CHGNet 0.3.0 (machine-learned potential) predicts that Ge (R-3) (at 8 GPa) has a relative enthalpy ΔH (vs. diamond structure) of -107.8 meV/atom.

DFT-PBE gives CuInO2 (P3m1) (-2.25% biaxial (0001) strain at constant perpendicular cell length) (remark: doubtful) a strain energy per atom of 11.17 meV/atom.

DFT-PBEsol predicts that HfO2 (P4_2/nmc) (shear strain of +1.5% between the [001] and [100] directions) (remark: without LO-TO splitting) has a top zone-centre optical mode of 675 cm-1. Experiment gives unstrained HfO2 (P21/c) a highest zone-centre phonon of 773 cm⁻¹ (Raman scattering).

SevenNet-0+D3(BJ) (machine-learned potential) gives ZrRuN2 (R-3m) (+3% [11-20] uniaxial strain) (remark: without LO-TO splitting) a top zone-centre optical mode of 389 cm-1.

DFT-PBEsol gives ordered Cd0.2Zn0.8S0.8Te0.1Se0.1 (Pm) (+0.75% [100] uniaxial strain) a maximum first-shell bond length around sulfur of 2.521 Å and a mean lateral strain ε_lat of -0.228 %.

DFT (LDA) predicts that h-BN (P6_3/mmc) (+3% [1-100] uniaxial strain, lateral dimensions fixed) has a strain energy per atom of 20.56 meV/atom and a stress along the uniaxial loading direction (positive for tension) of 26.18 GPa.

DFT (LDA) predicts that VCo2NiSi2 (Pmc2_1) (remark: doubtful: it includes the strain energy of another functional's geometry) has a formation energy from the elements of -0.43 eV/atom.

DFT-PBEsol predicts that ordered Zr0.5Ti0.5Si (Pmmm) has a maximum first-shell bond length around zirconium of 2.910 Å.

DFT-PBEsol gives Hf2TiIrSi4 (Pm) a formation energy from the elements of -0.66 eV/atom.

rev-vdW-DF2 gives Ga2SbB3As6 (P3m1) an atomic volume of 17.7 A^3/atom.

DFT (r2SCAN) predicts that a sheet of Sb2OS2 (+1.2% uniaxial strain in its plane, at right angles to a shortest lattice vector) has a transverse in-plane strain ε_trans of -0.173 %.

DFT-PBEsol gives ordered Sc0.5In0.25Al0.25N (R3m) (ε_biax = +1% in the (0001) plane) a unit-cell edge length a of 3.164 Å, a c lattice constant of 30.44 Å, a ρ of 5.431 g cm⁻³, a mean nearest-neighbour (NN) spacing of 2.198 Å, a min. Sc–1NN distance of 2.217 Å and a maximum first-shell bond length around scandium of 2.244 Å.